Computed values

Au3Ag4In2 [C2/m]
functional: vdW-DF3-opt2
V/N: 18.2 A^3/atom

cubic HgO (mercury oxide) [Pm-3m]
functional: DFT (PBEsol)
V/N: 13.1 A^3/atom
observed: HgO (Imm2): volume 16.13 Å³/atom (diffraction)

Ruddlesden–Popper Sr<sub>3</sub>V<sub>2</sub>O<sub>7</sub>
functional: r2SCAN meta-GGA
V/N: 12.4 A^3/atom

monoclinic Ba<sub>5</sub>YC<sub>6</sub> [C2/m]
functional: MACE-MPA-0 (machine-learned potential)
V/N: 24.6 A^3/atom

orthorhombic C<sub>3</sub>H<sub>5</sub>N<sub>3</sub>O<sub>8</sub> [Cmc2<sub>1</sub>], under an applied pressure of 2 GPa
functional: MACE-MPA-0+D3(BJ) (machine-learned potential)
remark: doubtful: it relaxed to a cell whose proportions differ from the given one's by over 8%
V/N: 9.9 A^3/atom
observed: C3H5N3O8 (Cmc21) at ambient pressure: volume 10.48 Å³/atom (293 K, diffraction)

Fe5PtPdNi [Amm2]
functional: DFT (PBEsol)
V/N: 12.2 A^3/atom

LaZn2In [Pmma]
functional: PET-OMat-S (machine-learned potential)
V/N: 22.8 A^3/atom

BiAs2InSe2Te4 [Pm], -1.5% biaxial strain in the (001) plane
functional: r²SCAN+rVV10
V/N: 28.9 A^3/atom

rhombohedral W<sub>2</sub>Ru<sub>5</sub> [R-3m], +1.2% (0001) biaxial strain
functional: PET-OMat-S (machine-learned potential)
V/N: 14.8 A^3/atom

rhombohedral Cd<sub>4</sub>SnS<sub>4</sub>Te [R3m]
functional: rev-vdW-DF2
V/N: 23.2 A^3/atom

tetragonal Co<sub>2</sub>PdSi<sub>2</sub> [P4/mbm], +2.4% (100) biaxial strain
functional: DFT (PBEsol)
V/N: 11.8 A^3/atom

Nb3MoN4 [P-6m2]
functional: DFT (PBEsol)
V/N: 10.3 A^3/atom